First-principles data

| Formula | Space group | Case | measured | Functional | Theoretical band gap Eg [eV] |
|---|---|---|---|---|---|
| MgCdCl4 | - | nanosheet | - | HSE06@PBE | 5.68 |
| hexagonal NbW2Mo3S6Se6 | No. 189 | - | - | LDA | 0.00 |
| chalcopyrite CuAlSe2 | I-42d | - | band gap 2.65 eV (chalcopyrite, 110 K) | LDA | 1.02 |
| zirconium nitride | - | (10-10)-oriented film, thickness ≈ 8 Å | - | HSE | 0.00 |
| monoclinic copper germanium sulfide | - | (0 1 0) face, 5.7 Å slab | bulk Cu2GeS3 (Cc): band gap 1.59 eV (exciton photoluminescence) | B3LYP | 1.20 |
| tetragonal zirconia | No. 137 | (1 0 1) face, 11.8 Å slab | bulk ZrO2 (tetragonal, P42/nmc): band gap 5.8 eV | LDA | 3.49 |
| trigonal InGaAlAs3 | No. 156 | - | - | HSE06@PBE | 0.90 |
| monoclinic magnesium metavanadate | No. 12 | (0 1 0) face, 3.5 Å slab | - | GGA-PBE | 2.44 |
| cubic aluminum nitride | No. 225 | (0 0 1) face, 14.2 Å slab | bulk AlN (P63mc): band gap 6.28 eV | r²SCAN | 3.89 |
| monoclinic Co3Al4 | No. 12 | - | - | GGA-PBEsol | 0.00 |
| In5GaP6 | P31m | (10-10) surface, 6.2 Å film | - | HSE06@PBE | 1.81 |
| CrB-type yttrium monosilicide | - | (1 0 0) face, 8.6 Å slab | bulk YSi (Cmcm): band gap 0 eV (metallic, no gap) | GGA-PBE | 0.00 |
| GaP | R-3m | (11-20) surface, 5.8 Å film | bulk GaP (phase not stated): band gap 2.2 eV (indirect (apparently), absorption edge, optical absorption) | PBE0@PBE | 1.37 |
| orthorhombic W2SSe3 | No. 31 | nanosheet, 1L | - | r2SCAN+D3(BJ) | 1.74 |
| monoclinic In3GaP4 | No. 8 | (0 1 0) face, 8.1 Å slab | In0.75Ga0.25P (P63mc): band gap 1.6 eV (nanostructure, 10 K, photoluminescence assigned to band-to-band emission) | HSE06@PBE | 2.25 |
| monoclinic Sc3Ga2N5 | No. 12 | (0 0 1) face, 4.9 Å slab | - | GGA-PBEsol | 0.00 |
| hcp Ag | P63/mmc | (0001) surface, 11.8 Å film | bulk Ag (Fm-3m): band gap 0 eV (a metal, no gap) | LDA | 0.00 |
| rhombohedral zinc germanium nitride | No. 166 | (10-10) face, 5.2 Å slab | ZnGeN2 (Pna21): band gap 3.4 eV (vapor-liquid-solid grown, photoluminescence) | GGA-PBE | 0.00 |
| hexagonal indium monotelluride | No. 194 | nanosheet, 3 layers thick | InTe (P63/mmc): band gap 2.1 eV (film, 1 layer, scanning tunnelling spectroscopy) | PBE+D3(BJ) | 0.67 |
| In2AlP3 | Cc | (010) surface, 18.2 Å film | - | LDA | 1.11 |
| monoclinic MgCdZn2O4 | No. 6 | - | - | GGA-PBE | 0.80 |
| orthorhombic W2S3Te | No. 31 | nanosheet, 2 layers thick | - | PBE0@PBE | 1.84 |
| zinc-blende aluminum phosphide | - | (1 1 0) face, 5.8 Å slab | bulk AlP (zincblende, F-43m): band gap 2.43 eV (300 K, indirect) | HSE | 1.05 |
| Bi2Te3 | R-3m | sheet, 1 layer | Bi2Te3 (R-3m): band gap 0.1 eV (film, 2 layers, Scanning tunnelling spectroscopy) | r2SCAN+rVV10 | 1.36 |